{"formula": "Ba3SbBO3", "sg": "P6_3/mmc, No. 194", "xc": "DFT-r2SCAN", "density [g/cm³]": 4.95, "energy above competing phases [meV/atom]": -49, "cohesive energy [eV/atom]": 5.44}
{"formula": "AgB3O5(100) surface", "sg": "Pna2_1, No. 33", "xc": "DFT-r2SCAN", "surface energy [J/m²]": 1.16}
{"formula": "Ag2BeSnTe4", "sg": "I-42m, No. 121", "xc": "DFT-HSE06", "theoretical least direct gap [eV]": 0.31}
{"formula": "Sc4Sb3S", "sg": "Cmmm, No. 65", "xc": "r2SCAN+rVV10", "elongation of the equilibrium shape": 1.1, "flatness of the equilibrium shape": 1.003, "share of the equilibrium shape on its main form of face [%]": 69, "mean surface energy of the equilibrium shape [J/m²]": 0.67, "formation energy of a 5 nm particle [eV per atom]": -1.187, "sphericity of the equilibrium shape": 0.81}
{"formula": "LiNi3O4", "sg": "C2/m", "case": "(100) surface", "xc": "r2SCAN+U+rVV10", "surface energy [J/m²]": 2.29}
{"formula": "kesterite-type Cu2ZnSnS4", "case": "neutral Cu vacancy (VCu)", "xc": "DFT-r2SCAN", "change of the net moment by a vacancy [μB]": 0.00}
{"formula": "Cd2GaBi5", "sg": "Cm, No. 8", "xc": "DFT-PBEsol", "energy of formation [eV per atom]": 0.08}
{"formula": "CuBe31O32", "sg": "Fmm2, No. 42", "xc": "DFT-r2SCAN", "volume [Å³ per atom]": 7.2}
{"formula": "Ti2Zn2In", "sg": "Cmmm, No. 65", "case": "face: (0 1 0)", "xc": "a learned potential, on slabs that it relaxed and DFT didn't", "mean surface energy of the equilibrium shape, from slabs that a learned potential relaxed and DFT didn't [J/m²]": 1.70, "share of the equilibrium shape on its main form of face, from slabs that a learned potential relaxed and DFT didn't [%]": 36, "flatness of the equilibrium shape, from slabs that a learned potential relaxed and DFT didn't": 1.053, "elongation of the equilibrium shape, from slabs that a learned potential relaxed and DFT didn't": 1.07, "sphericity of the equilibrium shape, from slabs that a learned potential relaxed and DFT didn't": 0.95, "share of the equilibrium shape on {010}, from slabs that a learned potential relaxed and DFT didn't [%]": 3}
{"formula": "thallium purple bronze TlMo6O17", "xc": "DFT-r2SCAN", "volume [Å³ per atom]": 15.6}
{"formula": "NbPt8", "sg": "I4/mmm, No. 139", "xc": "DFT-r2SCAN", "energy of formation [eV per atom]": -0.41}
{"formula": "RaNi2Zn", "sg": "Pmma", "xc": "DFT-r2SCAN", "shear modulus [GPa]": 22, "Young's modulus [GPa]": 56}
{"formula": "Y2SnI2", "sg": "R-3m, No. 166", "xc": "r2SCAN+rVV10", "energy of formation [eV per atom]": -1.32}
{"formula": "Sc3CdC2", "sg": "P6_3/mmc, No. 194", "xc": "DFT-r2SCAN", "theoretical band gap [eV]": 0.00}
{"formula": "Y15ScZr16O56", "sg": "R-3m, No. 166", "xc": "DFT-r2SCAN", "energy of formation [eV per atom]": -3.77}
{"formula": "ScSiTe3(001) surface", "sg": "P2_1/m, No. 11", "xc": "r2SCAN+rVV10", "work function [eV]": 5.14}
{"formula": "Li2MgGeTe4(100) surface", "sg": "I-4, No. 82", "xc": "DFT-r2SCAN", "ionization potential [eV]": 5.53}
{"formula": "NdHfSbO6", "sg": "P312", "xc": "DFT-r2SCAN", "shear modulus [GPa]": 66, "Young's modulus [GPa]": 173}
{"formula": "Cs2WO4(102) surface", "sg": "Pnma, No. 62", "xc": "r2SCAN+rVV10", "surface energy [J/m²]": 0.32}
{"formula": "PbHgO2", "sg": "R-3m, No. 166", "xc": "vdW-DF-cx", "energy of formation [eV per atom]": -0.71}
{"formula": "zinc-blende GaAs", "sg": "F-43m", "xc": "DFT-r2SCAN", "electronic permittivity by r2SCAN": 11.46, "experimental value": "electronic permittivity 10.89 (listed as refractive index squared)"}
{"formula": "Ca2NiO3Br", "sg": "P4/nmm", "xc": "r2SCAN+U+rVV10", "energy of formation [eV per atom]": -2.25}
{"formula": "Sr3Ir2O7", "sg": "P2/c, No. 13", "xc": "DFT-r2SCAN", "largest atomic moment [μB]": 0.35, "magnetisation [T]": 0.00, "lead of parallel spins over the best other order [meV per magnetic atom]": -3, "experimental value": "Sr3Ir2O7 (bilayer Ruddlesden-Popper, Ccce): ordered moment 0.35 μB (single crystal, for Ir, single-crystal neutron diffraction)"}
{"formula": "ZnIn2PbP4", "sg": "I-42m", "case": "(001) surface", "xc": "DFT-r2SCAN", "remark": "may be polar", "surface energy [J/m²]": 0.82}
{"formula": "PbInO2", "sg": "R-3m", "case": "(01-18) surface", "xc": "DFT-r2SCAN", "work function [eV]": 3.61}
{"formula": "BaPdTl", "sg": "Pbcm", "xc": "DFT-r2SCAN", "shear modulus [GPa]": 12, "Young's modulus [GPa]": 34}
{"formula": "Ag2HgSiTe3Se", "sg": "Cm, No. 8", "xc": "r2SCAN+rVV10", "density [g/cm³]": 6.40, "energy above competing phases [meV/atom]": 44, "cohesive energy [eV/atom]": 2.89}
{"formula": "eta-carbide-type Ti3Cu3O(111) surface", "xc": "RPBE", "adsorption energy of H by RPBE [eV]": -0.85, "adsorption energy of CH3 by RPBE [eV]": -0.08, "adsorption energy of H less that of CH3 by RPBE [eV]": -0.78}
{"formula": "Pd3Se8", "sg": "R-3, No. 148", "xc": "DFT-r2SCAN", "energy of formation [eV per atom]": -0.23}
{"formula": "ordered InAs0.5P0.5", "sg": "P-4m2, No. 115", "xc": "DFT-HSE06", "theoretical least direct gap [eV]": 0.82, "theoretical band gap with spin-orbit coupling [eV]": 0.73}
{"formula": "Sr2GaBr", "sg": "P2_1/m, No. 11", "xc": "DFT-HSE06", "theoretical least direct gap [eV]": 0.21, "theoretical band gap with spin-orbit coupling [eV]": 0.09}
{"formula": "Y3MnAu5", "sg": "R-3", "xc": "DFT-r2SCAN", "bulk modulus [GPa]": 99}